Computed values

compound, space group, system, functional, remark, result, experimental value
ordered BaS0.25Se0.75, #65, -, r2SCAN, -, static dielectric constant 12.7, -
Hg5S2Se2Te, #160, -, Stillinger-Weber (force field), without LO-TO splitting, top zone-centre optical mode 334 cm^-1, -
calcium iridium gallium silicide Ca2Ir2GaSi, #99, -, r2SCAN+rVV10, -, calculated electronic band gap 0.00 eV, -
BAl3PSb3, #160, -, r2SCAN, -, lowest optical phonon frequency at Γ (imaginary shown as negative) 44.89 cm^-1, -
titanium phosphide Ti4P5, #87, -, r2SCAN+SOC, -, DOS near EF (about ±0.2 eV) 0.345 states/eV per atom, -
YRh2GeAs, #107, -, MACE-MPA-0 (machine-learned potential), -, lowest optical phonon frequency at Γ (imaginary shown as negative) 96.67 cm^-1, -
Al5P3BiSb, #160, -, PBEsol, without LO-TO splitting, top zone-centre optical mode 433 cm^-1, -
CsLi2P, Pmmn, -, r2SCAN, -, electron effective mass 0.32 mₑ, -
Ba2Zn4AlGaCd2, #38, -, r2SCAN, -, mean atomic volume 23.7 Å3/atom, -
yttrium lutetium cobalt germanide YLuCo4Ge4, #65, -, HISS, -, calculated electronic band gap 0.00 eV, -
FePdPt2 intermetallic, #123, uniaxial strain ∥ [110]: +0.75%, LDA+SOC, -, DOS near EF (about ±0.2 eV) 1.210 states/eV per atom; largest atomic spin magnetic moment 3.067 μB; largest absolute orbital contribution to an atom's magnetic moment 0.089 μB, -
ordered Si0.5Ge0.25Sn0.25, #156, -, HSE06, -, formation enthalpy 0.12 eV/atom, -
Hf2ZrGa3Al6 intermetallic, #69, -, r2SCAN, -, lowest optical phonon frequency at Γ (imaginary shown as negative) 70.17 cm^-1, -
Nb2FeMn, Fm-3m, -, PBEsol, -, magnetic moment 0.22 μB/atom, -
Ti2C (dititanium carbide), #136, -, PBEsol, -, ρλ product along [001] 9.181 10⁻¹⁶ Ω m², -
ZrTa2Pd3Zn6 intermetallic, #44, -, r2SCAN+rVV10, -, formation enthalpy -0.26 eV/atom, -
indium gallium aluminum arsenide In3Ga2AlAs6, #25, -, PBEsol, -, incompressibility 62 GPa, -
Hg7S2Se2Te3, #160, -, PET-OMat-S+D3(BJ) (machine-learned potential), without LO-TO splitting, top zone-centre optical mode 239 cm^-1, -
cesium silver chloride Cs5AgCl4, #139, uniaxial strain ∥ [001]: +1.6%, HSE06, -, lowest optical phonon frequency at Γ (imaginary shown as negative) 16.88 cm^-1, -
CuInAu2Sn2 intermetallic, #160, -, HSE06, -, mean atomic volume 22.3 Å3/atom, -
ZrTiO4, C2, +1.5% biaxial strain in the (001) plane, G0W0+BSE, -, binding energy of the lowest Q = 0 exciton 0.783 eV; energy of the lowest optically active exciton 4.121 eV; n_BSE(589 nm) 2.268, "ZrTiO4 (Pbcn): refractive index = 2.2 (film, at 500 nm)"
lithium silver gallium selenide LiAgGa2Se4, #121, -, r2SCAN, -, calculated electronic band gap 1.15 eV, "Li0.5Ag0.5GaSe2 (alloy, I-42d): band gap = 2.2 eV"
β-Sn, I41/amd, "+1.6% biaxial strain in the (100) plane, other dimensions held", OFR2, -, DOS near EF (about ±0.2 eV) 0.477 states/eV per atom; mean carrier speed at the Fermi energy 12.34 10⁵ m/s; strain energy Es 4.622 meV/atom; ⟨σ∥⟩ (tension positive) 1.814 GPa, -
AuAg3In2, Amm2, -, PBEsol, -, lowest optical phonon frequency at Γ (imaginary shown as negative) 66.00 cm^-1; electron-phonon mass enhancement parameter λ 0.350; electronic mean free path ℓ at 300 K 14.56 nm, -
monoclinic aluminum niobate, #12, uniaxial strain ∥ [010]: +3%, GAM, -, average high-frequency dielectric constant 4.155; long-wavelength index of refraction (isotropic average) 2.038, -
BaRhSi3, I4mm, -, SevenNet-0 (machine-learned potential), -, lowest optical phonon frequency at Γ (imaginary shown as negative) 76.50 cm^-1, -
CdAlGaSe3Te, #1, under biaxial strain of +1.5% in the (100) plane, SOGGA, -, strain energy Es 2.272 meV/atom; ⟨σ∥⟩ (tension positive) 0.975 GPa, -
Li2HfZn2In intermetallic, #139, -, PBEsol, -, polycrystalline shear wave velocity 2.313 km/s; Debye characteristic temperature from elastic data 300.4 K, -
alpha-As2Te3, C2/m, +2% biaxial strain in the (001) plane, rVV10, -, calculated electronic band gap 0.28 eV, "unstrained As2Te3 (monoclinic, C2/m): band gap = 1.0 eV (0 K)"
Cs2CoS2F, #164, -, ωB97X, -, calculated direct band gap 6.861 eV, -
lithium mercury bromide Li2HgBr4, #121, under an applied pressure of 0.5 GPa, r2SCAN+D4, -, lowest optical phonon frequency at Γ (imaginary shown as negative) 43.61 cm^-1; average high-frequency dielectric constant 3.460; long-wavelength index of refraction (isotropic average) 1.860; ne − no -0.007, -
cadmium iridium germanide CdIr2Ge2, #139, -, MACE-MPA-0 (machine-learned potential), without LO-TO splitting, top zone-centre optical mode 272 cm^-1, -